Experimentally, In (I4/mmm) has a mean surface energy of 0.63 J/m² (generally measured just below the melting point). According to DFT (LDA), a (110)-oriented surface of face-centered cubic indium metal (t_film = 9.8 Å) has a surface energy σ of 0.55 J m-2.

At the HSE06@PBE level, a sheet of molybdenum(IV) selenide (MoSe2) shows an EA of 3.48 eV.

At the DFT (PBE) level, the (010) surface of Y2Al2GeSi in Amm2 (4.0 Å film) (remark: doubtful: it includes the strain energy of another functional's geometry) shows a surface energy σ of 1.24 J m-2.

According to DFT (PBE), a (101)-oriented surface of tetragonal BaNi2P2 in I4/mmm, no. 139 (t_film = 3.8 Å) has a work function Φ of 4.35 eV.

According to DFT (PBEsol), the (110) surface of NaPb in P4/mmm (4.8 Å film) has a work function Φ of 3.33 eV.

Measurements on Cu (Fm-3m) find a mean surface energy of 1.67 J/m² (near melting point). According to DFT (r2SCAN), a (111)-oriented surface of copper (Cu) (t_film = 12.6 Å) (remark: doubtful: it includes the strain energy of another functional's geometry) has a surface energy σ of 1.51 J m-2.

At the GLLB-SC level, a (010)-oriented surface of monoclinic GeSi2N4 in P2_1/m, no. 11 (t_film = 7.4 Å) shows a theoretical direct gap E_g,dir of 2.642 eV.

According to DFT (r2SCAN), BaSrAlNbO6 in I4/mmm has a ΔH_f of -3.20 eV per atom.

According to DFT (LDA), a sheet of orthorhombic thallium monofluoride in Pbcm, no. 57 (2 layers thick) has an EA of 2.83 eV.

According to HSEsol, a (001)-oriented surface of monoclinic hafnium germanate (HfGeO4) in P2/c, no. 13 (t_film = 4.9 Å) has a theoretical energy gap of 4.28 eV.

According to DFT (LDA), an arsenic dopant on a tellurium site (As_Te) (site 2 of 3) in trigonal ordered W0.5Mo0.5Se0.5Te1.5 in P3m1, no. 156 (substituted fraction x = 1/12) (remark: doubtful) has a total spin moment per cell of 0.000 μ_B and a largest local spin magnetic moment μ_spin of 0.000 μ_B.

At the DFT (PBEsol) level, a (100)-oriented surface of orthorhombic ordered Ga0.6Al0.4Sb in Imm2, no. 44 (t_film = 8.7 Å) shows a surface energy σ of 0.60 J m-2.

At the DFT (PBEsol) level, a (100) film of Pt2GeSi (about 7 Å thick (on the ordered crystal's own axes), with Sn for the outermost Ge) shows a density of electronic states g(E) within roughly 0.2 eV on either side of the Fermi level of 0.385 states/eV per atom.

At the DFT (LDA) level, orthorhombic ordered In0.5Al0.5N in Pmn2_1, no. 31 shows a G_H of 83.48 GPa, a Young's modulus (Voigt–Reuss–Hill average) of 215.6 GPa, a Poisson's ratio ν_H in the Hill approximation of 0.291, a Vickers hardness (empirical model) of 12.61 GPa, a polycrystalline longitudinal elastic wave velocity v_l of 7.082 km/s and a S-wave velocity of the polycrystalline material of 3.842 km/s.

According to DFT (PBEsol), a (001)-oriented surface of cubic ruthenium ditelluride (t_film = 12.8 Å) has a mean NN distance of 2.591 Å, a vertical distance between the film's topmost and bottommost nuclei of 11.17 Å and a smallest interatomic separation of 2.524 Å.

Experimentally, bulk Cd0.5Zn0.5Se (alloy, F-43m) has a band gap of 2.1 eV (experimental value quoted from Adachi's 2009 compilation). At the PBE+D3(BJ) level, a (11-20)-oriented surface of trigonal ordered Cd0.5Zn0.5Se in P3m1, no. 156 (t_film = 8.4 Å) shows a theoretical direct gap E_g,dir of 1.731 eV.

At the BLYP level, a (001)-oriented surface of δ′-dititanium nitride (t_film = 6.7 Å) shows a density of electronic states g(E) within roughly 0.2 eV on either side of the Fermi level of 0.729 states/eV per atom.

At the SevenNet-l3i5 (machine-learned potential) level, orthorhombic ordered Ba0.5Sr0.5HfO3 in Cmmm, no. 65 shows a bulk modulus K of 153 GPa.

According to DFT (r2SCAN), monoclinic ScIn2GaAl2N6 in Cm, no. 8 has a conduction-band effective mass of 0.24 m_e.

At the DFT (PBEsol) level, a germanium dopant on a boron site (Ge_B) in hexagonal RbMgBO3 in P6_3/mmc, no. 194 (substituted fraction x = 1/6) shows an energy of substitution of 3.98 eV.

At the MACE-MPA-0 (machine-learned potential) level, trigonal Ru7Rh3 in P3m1, no. 156 shows a ΔH_f of 0.00 eV per atom.

Experimentally, Al4CO4 (Cmc21) has a volume of 12.46 Å³/atom (diffraction). At the MACE-MPA-0 (machine-learned potential) level, Al4CO4 in Cmc21 shows a volume per atom of 12.6 Å3/atom.

At the SCAN level, a neutral oxygen-site vacancy (V_O) in scheelite lanthanum orthoniobate (24 atoms per supercell, pure elements as reference) (remark: doubtful: it includes the strain energy of another functional's geometry) shows an E_f of 6.19 eV.

According to DFT (LDA), orthorhombic Fe2CoNi in Pmmm, no. 47 has a density of electronic states g(E) within roughly 0.2 eV on either side of the Fermi level of 1.330 states/eV per atom, an avg. Fermi velocity v_F of 2.458 10⁵ m/s, a spin polarization P close to the Fermi level of -9.60 % and a largest local spin magnetic moment μ_spin of 2.406 μ_B.